- HgS [R3m, rhombohedral]: revTPSS volume 26.6 Å3/atom [expt.: HgS (F-43m): volume 25.05 Å³/atom (diffraction)]